LaPt3 [Pm-3m, No. 221] | hybrid DFT (HSE06) | computed bandgap energy: 0.00 eV
Mo7Rh6 [R-3m, No. 166] | MACE-MPA-0 (machine-learned potential) | average volume per atom: 15.0 Å3/atom
BaLiBi [P6_3/mmc, No. 194], +3.6% shear strain between [0001] and [1-100] | DFT (r2SCAN) | directionally averaged hole effective mass (harmonic mean): 0.202 mₑ | energy relative to the unstrained structure: 3.354 meV per atom | τ: 0.895 GPa
ruthenium tetroxide [C2/c, No. 15], at 3 GPa | rev-vdW-DF2 | average volume per atom: 13.2 Å3/atom
RaSrCaFeS6 [F-43m, No. 216], spins alternating (001) planes | hybrid DFT (HSE06) | largest local magnetic moment (spin contribution): 3.001 μB
La2STeH2 [P-3m1, No. 164], +3% uniaxial strain along [1-100] | DFT (PBEsol) (remark: doubtful) | directionally averaged hole effective mass (harmonic mean): 0.642 mₑ
Ca2MnI6 [R-3, No. 148] | DD-RSH-CAM | magnetic moment: 0.56 Bohr magnetons per atom
C4H6N4O4 [R-3, No. 148], at 6 GPa | r²SCAN+D3(BJ) | volumetric strain: -15.55 %
cesium oxide [R-3m, No. 166] | r²SCAN+D3(BJ) | electron effective mass m*: 0.38 mₑ
PbFe4As10O22 [P-1], +1% biaxial strain in the (001) plane, other dimensions held | DFT (r2SCAN) (remark: not the ground state) | largest local magnetic moment (spin contribution): 4.087 μB
TaFe4Hg [F-43m, No. 216] | DFT (r2SCAN) | density of electronic states g(E) within roughly 0.2 eV on either side of the Fermi level: 0.914 states/eV per atom | spin polarisation in the vicinity of the Fermi level: -47.61 % | Voigt–Reuss–Hill shear modulus: 77.98 GPa | Young's modulus (Voigt–Reuss–Hill average): 197.0 GPa | elastic stiffness coefficient c11: 212.0 GPa | elastic stiffness coefficient c12: 101.7 GPa
double perovskite NaBa2O6I | BEEF-vdW | Voigt–Reuss–Hill shear modulus: 47.68 GPa | Young's modulus (Voigt–Reuss–Hill average): 118.1 GPa | elastic stiffness coefficient c11: 139.1 GPa | elastic stiffness coefficient c12: 43.32 GPa | elastic stiffness coefficient c44: 47.56 GPa
TaMo6Cr [Cm, No. 8] | r²SCAN+rVV10 | density of electronic states g(E) within roughly 0.4 eV on either side of the Fermi level: 0.536 states/eV per atom
gold [P6/mmm, No. 191] | HSE03 | computed bandgap energy: 0.00 eV; vs lab value: Au (Fm-3m): band gap 0 eV (a metal, no gap)
Mn2CoS2O4 [Cm] | MS-B86bl (remark: doubtful) | spin polarisation in the vicinity of the Fermi level: 74.11 %
Ti3Ni2Zn [P4/mmm] | DFT (r2SCAN) | average volume per atom: 14.0 Å3/atom